Compound  Symmetry  System  Theory  Calculated min. direct gap [eV]  measured
cubic CsBr (cesium bromide)  Fm-3m  lattice fixed to that of CsCl  HSE06@PBE  5.907  unstrained CsBr (Pm-3m): band gap = 7.3 eV